Computed values

At the PBE level, ZrVW (Imma, orthorhombic) ((001) in-plane biaxial strain of -1%) shows a lattice constant a of 5.249 Å, a lattice constant b of 5.272 Å, a lattice constant c of 7.577 Å, a density of 10.33 g/cm³, a mean distance to the nearest neighbour of 2.782 Å and a shortest distance from V to its first shell of neighbours of 2.636 Å.

At the AM05 level, ordered Sn0.25Ge0.75Te (Cm, monoclinic) shows a volume of 27.6 Å³/atom.

According to HSE06+D4, ordered Mg0.5Cd0.25Zn0.25O (P3m1, trigonal) (P = 3 GPa) has a computed smallest direct gap of 2.526 eV.

According to PBEsol, Pb3Zn2S4Se (R3m) has a formation energy of -0.58 eV/atom.

According to SevenNet-l3i5 (machine-learned potential), rock-salt InP (Fm-3m) has a volume of 21.3 Å³/atom. Experimentally, InP (F-43m) has a volume of 25.27 Å³/atom (diffraction).

At the PBEsol level, Mo2N (I41/amd) (-3% biaxial strain in the (001) plane) shows a strain normal to the (001) plane of 3.029 %.

At the PBEsol level, ordered AlAs0.5P0.5 (R3m, rhombohedral) (under biaxial strain of +1.5% in the (11-20) plane, other dimensions fixed) shows a mean distance to the nearest neighbour of 2.421 Å, a shortest distance from P to its first shell of neighbours of 2.398 Å and a longest distance from P to its first shell of neighbours of 2.428 Å.

According to LDA+U, ordered Hf0.5Ti0.5O2 (I-4m2, tetragonal) ((001) in-plane biaxial strain of +1%) has a computed band gap of 2.43 eV. Experiment gives Hf0.5Ti0.5O2 (orthorhombic, Pbcn) an optical gap of 3.42 eV (nanostructure, nanocrystalline sputtered film, allowed indirect transition, optical transmission).

According to RPBE, ordered W0.5Mo0.5Te2 (P21/m, monoclinic) (uniaxially strained by -3.6% along [010]) has a density of states within about 0.4 eV of the Fermi level of 0.312 states/eV per atom.

According to PBE+D3(BJ), Cd3S2Se (I-4m2, tetragonal) has a shear modulus (Hill average) of 14.96 GPa, a Young's modulus (Hill average) of 41.21 GPa, an elastic constant C11 of 82.04 GPa, an elastic constant C12 of 35.81 GPa and an elastic constant C13 of 50.41 GPa.

According to PBE, LiCaAlF6 (P-31c) (+2% biaxial strain in the (0001) plane) has an electron effective mass of 0.59 m_e.

At the PBEsol+D3 level, ordered Cd0.5Zn0.5S (R3m, rhombohedral) shows a shear modulus (Hill average) of 23.40 GPa, a Young's modulus (Hill average) of 63.76 GPa, an elastic constant C11 of 110.5 GPa, an elastic constant C12 of 57.81 GPa and an elastic constant C13 of 57.29 GPa.

At the PBE level, ErTb2FeP2 (Pnma, orthorhombic) shows a volume of 20.1 Å³/atom.

At the PBEsol level, Sn2PbSeTe2 (P3m1, trigonal) (remark: doubtful: the gap is so narrow that the bands may be crossed or inverted) shows a computed smallest direct gap of 0.070 eV.

According to LDA, CuLi2Sn (Fm-3m) has a lowest optical phonon at the zone centre (negative if imaginary) of 79.23 cm⁻¹.

At the PBE level, CuGaSSe (Pmm2, orthorhombic) ((001) in-plane biaxial strain of +2%) shows an energy relative to the unstrained cell of 4.160 meV/atom and a mean in-plane stress, positive in tension of 1.599 GPa.